compound & symmetry & method & spin contribution to the Ir magnetic moment [Bohr magnetons] & measured \\
\hline
CaIrO3 (calcium iridate) & Cmcm & RPBE & 0.38 & - \\
rutile iridium oxide & - & DFT-r2SCAN & 0.00 & - \\
CsCl-type ZrIr & - & PBE0 & 0.41 & - \\
honeycomb lithium iridate & - & LAK & 0.53 & ordered moment = 0.4 μB (for Ir, 5.9 K, neutron powder diffraction) \\